{"compound": "Ti2SC", "space_group": "P63/mmc", "method": "r2SCAN", "energy of formation [eV/atom]": -1.5}
{"compound": "A15 V₃Ir", "system": "+1.5% shear strain between [110] and [001]", "method": "r2SCAN", "mean distance to the nearest neighbour [Å]": 2.449, "shortest distance from Ir to its first shell of neighbours [Å]": 2.651, "longest distance from Ir to its first shell of neighbours [Å]": 2.673}
{"compound": "Hf₂VS₂Se₄", "space_group": "#164", "system": "-0.8% uniaxial strain along [0001]", "method": "r2SCAN+D3(BJ)", "density of states within about 0.2 eV of the Fermi level [states/eV per atom]": 0.244, "spin polarisation near the Fermi level [%]": 76.82, "largest spin moment on one atom [μB]": 1.432, "energy relative to the unstrained cell [meV/atom]": 0.183, "uniaxial stress, positive in tension [GPa]": -0.291}
{"compound": "MnFe₅Al₄", "space_group": "#123", "method": "r2SCAN", "remark": "doubtful", "energy of formation [eV/atom]": -0.1}
{"compound": "ZrSn₂S₂Se₄", "space_group": "#8", "system": "at 1 GPa", "method": "r2SCAN+D3(BJ)", "calculated band gap [eV]": 0.5}
{"compound": "InTlCl₆", "space_group": "#148", "method": "SOGGA11", "energy of formation [eV/atom]": -0.7}
{"compound": "stannite CZGS", "system": "+3% uniaxial strain along [001]", "method": "vdW-DF-C09", "energy relative to the unstrained cell [meV/atom]": 3.085, "uniaxial stress, positive in tension [GPa]": 1.800}
{"compound": "B1 lead(II) telluride", "method": "HSE06", "calculated band gap [eV]": 1.2, "experiment": "band gap 0.19 eV (rock salt, 4 K, earlier experiment)"}
{"compound": "PbCd₂ZnSe₄", "space_group": "#8", "system": "+0.8% biaxial strain in the (010) plane", "method": "r2SCAN", "energy relative to the unstrained cell [meV/atom]": 0.693, "mean in-plane stress, positive in tension [GPa]": 0.553}
{"compound": "ScMnPb", "space_group": "#129", "method": "SevenNet-l3i5 (machine-learned potential)", "energy of formation [eV/atom]": -0.2}
{"compound": "PdNi₃B₂", "space_group": "#42", "method": "HSE06", "remark": "doubtful: it includes the strain energy of another functional's geometry", "energy of formation [eV/atom]": -0.1}
{"compound": "Al₂SbBi", "space_group": "#115", "method": "LDA", "shear modulus (Hill average) [GPa]": 27.54, "Young's modulus (Hill average) [GPa]": 70.01, "elastic constant C11 [GPa]": 93.28, "elastic constant C12 [GPa]": 21.45, "elastic constant C13 [GPa]": 38.32}
{"compound": "WCo₃", "space_group": "#166", "system": "on the lattice of NbCo3", "method": "r2SCAN", "mean distance to the nearest neighbour [Å]": 2.505, "mean distance from the W site to its 12 nearest neighbours [Å]": 2.554}
{"compound": "Bi₂Sb₂Se₃Te₃", "space_group": "#6", "method": "r2SCAN", "density of states within about 0.2 eV of the Fermi level [states/eV per atom]": 0.144}
{"compound": "HfPd₂In", "space_group": "#123", "system": "+1.6% biaxial strain in the (001) plane", "method": "PBEsol", "calculated band gap [eV]": 0.0, "experiment": "unstrained HfPd2In (Heusler, Fm-3m): band gap 0 eV (a metal, no gap)"}
{"compound": "ordered Cd₀.₅Zn₀.₅Se", "space_group": "#123", "method": "PBEsol", "density of states within about 0.2 eV of the Fermi level [states/eV per atom]": 0.325, "mean Fermi velocity [10⁵ m/s]": 4.141, "shear modulus (Hill average) [GPa]": 32.42, "Young's modulus (Hill average) [GPa]": 85.13, "elastic constant C11 [GPa]": 118.1, "elastic constant C12 [GPa]": 59.08}
{"compound": "Fe₃PtPdNi₇", "space_group": "#69", "system": "Fmmm order with 80% unlike pairs", "method": "EAM (force field)", "volume [Å³/atom]": 12}
{"compound": "TiSe₂ (titanium diselenide)", "space_group": "#62", "method": "r2SCAN+rVV10", "density of states within about 0.4 eV of the Fermi level [states/eV per atom]": 0.245, "energy relative to the R-3m structure [meV/atom]": 60.76}
{"compound": "NaCl-type gallium(II) telluride", "system": "at 2 GPa", "method": "r2SCAN", "volume [Å³/atom]": 24, "experiment": "GaTe (C2/m) at ambient pressure: volume 29.94 Å³/atom (diffraction)"}
{"compound": "Cs₂N₃I", "space_group": "#127", "method": "LDA", "remark": "doubtful", "mean electron mass [m_e]": 0.68}
{"compound": "B2 iron monoaluminide", "method": "PBEsol+DMFT", "largest lasting moment of a d shell in the paramagnet [μB]": 0.570, "largest instantaneous moment of a d shell [μB]": 1.726, "mass enhancement of the quasiparticles": 1.700}
{"compound": "Cu₂HgGeSe₂Te₂", "space_group": "#38", "method": "GAM", "volume [Å³/atom]": 29}
{"compound": "IrNi", "space_group": "#221", "method": "PET-OMat-S (machine-learned potential)", "elastic constant C11 [GPa]": 224.5, "elastic constant C12 [GPa]": 282.8, "elastic constant C44 [GPa]": 192.2}
{"compound": "CdSiP2", "space_group": "I-42d", "system": "-2.4% uniaxial strain along [110], other dimensions held", "method": "r2SCAN0+SOC", "calculated band gap [eV]": 2.8, "experiment": "unstrained CdSiP2 (chalcopyrite, I-42d): band gap 2.1 eV (77 K, pseudodirect)"}
{"compound": "Ag₅RhPt₂", "space_group": "#156", "method": "MACE-MPA-0 (machine-learned potential)", "bulk modulus [GPa]": 124}
{"compound": "NiNbGe₂", "space_group": "#129", "system": "spins ferromagnetic", "method": "r2SCAN", "density of states within about 0.4 eV of the Fermi level [states/eV per atom]": 0.462, "spin polarisation near the Fermi level [%]": -24.49, "largest spin moment on one atom [μB]": 0.410}
{"compound": "Ta6Mo", "space_group": "I4/mmm", "system": "-3% biaxial strain in the (110) plane", "method": "PET-OMat-S (machine-learned potential)", "volume [Å³/atom]": 17}
{"compound": "Nb₂Pt₂Se₅Te₃", "space_group": "#156", "method": "HSE06+D3(BJ)", "calculated band gap [eV]": 0.0}
{"compound": "Ca3Ni2O5", "space_group": "Cmmm", "method": "r2SCAN", "net moment [μB/atom]": 0.0}
{"compound": "NiCdF₆", "space_group": "#148", "system": "-2% uniaxial strain along [0001]", "method": "PBEsol", "volume [Å³/atom]": 12}
{"compound": "MnO (manganese monoxide)", "space_group": "#186", "system": "on the lattice of CdO", "method": "PBEsol", "largest spin moment on one atom [μB]": 4.477, "experiment": "unstrained MnO (Fm-3m): ordered moment 5 μB (for Mn, neutron diffraction)"}
{"compound": "TaPt6Sn", "space_group": "P4/mmm", "method": "PET-OMat-S (machine-learned potential)", "shear modulus (Hill average) [GPa]": 60.73, "Young's modulus (Hill average) [GPa]": 166.0, "elastic constant C11 [GPa]": 291.3, "elastic constant C12 [GPa]": 176.7, "elastic constant C13 [GPa]": 165.0, "elastic constant C33 [GPa]": 273.5}